First-principles data

Formula	Space group	measured	Theory	Remark	Result
Y2CuO4	Cmce, #64	-	r2SCAN+rVV10	-	theoretical least direct gap 1.27 eV
chalcopyrite ZnSiP2	-	-	HSEsol	-	net magnetic moment 0.00 μB per atom
Ra2SrWO6	C2/m	-	r2SCAN	-	theoretical least direct gap 3.32 eV
TaWOs	I4mm	-	r2SCAN	-	shear modulus 117.3 GPa; Young's modulus 312 GPa
K4Cu2Fe4O9	C2, #5	-	r2SCAN	-	theoretical band gap 2.13 eV
CsKAu2Cl6	I-4m2	-	HSEsol	-	formation energy -1.10 eV per atom
Fe7RhN	I-4m2, #119	-	r2SCAN	-	density 8.03 g/cm³; cohesive energy 4.85 eV/atom; states at Fermi level 0.502 per eV per atom
UAuP	P63/mmc	-	PBE	-	formation energy -0.33 eV per atom
rhombohedral KNbO3	R3m, #160	KNbO3 (P4mm): volume 12.98 Å³/atom (diffraction)	r2SCANh	-	volume 12.9 Å³ per atom
Ba4Fe3HfO12	Im-3, #204	-	r2SCAN	-	density 6.96 g/cm³; cohesive energy 5.69 eV/atom
Sr2NiTaO6	Fm-3m, #225	-	r2SCAN+U	the magnetic order is undecided	largest atomic moment 1.24 μB; magnetisation 0.10 T; size of the spin polarisation at Fermi level 100 %; lead of parallel spins over the best other order 0.4 meV per magnetic atom
Mo3SiO8	P3m1	-	r2SCAN	-	theoretical band gap 1.40 eV
TaVN2	P63/mmc, #194	-	r2SCAN	-	theoretical band gap 0.00 eV
Mn3S4	Cmmm, #65	-	r2SCAN	-	largest atomic moment 4.13 μB; magnetisation 0.00 T; size of the spin polarisation at Fermi level 0.0 %; lead of parallel spins over the best other order -20 meV per magnetic atom
ZnGaSbTe	R3m, #160	-	HSE06 with spin-orbit coupling	-	theoretical band gap 1.05 eV
KMn2AsS	Pnma, #62	-	r2SCAN	-	density 3.82 g/cm³; energy above competing phases 87 meV/atom; cohesive energy 3.49 eV/atom
IrB	P63/mmc, #194	-	r2SCAN	-	density 15.40 g/cm³; energy above competing phases 102 meV/atom; cohesive energy 6.82 eV/atom; states at Fermi level 0.29 per eV per atom
HgF2	Pnma, #62	-	r2SCAN	-	net magnetic moment 0.00 μB per atom
POBrCl4	Cm, #8	-	optB86b-vdW	-	volume 29.0 Å³ per atom
SbAsTe	Pc, #7	-	r2SCAN+D4	-	volume 30.3 Å³ per atom
TiTaH	P4/nmm, #129	-	r2SCAN	-	volume 12.4 Å³ per atom
Cs2BeHfO4	I-4, #82	-	r2SCAN	-	density 6.00 g/cm³; cohesive energy 5.53 eV/atom
I2O5	C2/c, #15	I2O5 (P21/c): formation enthalpy -158.1 kJ/mol (298 K)	r2SCAN+D4	-	formation energy -0.23 eV per atom
La3TiBi5	P63/mcm, #193	-	PBE	-	net magnetic moment 0.00 μB per atom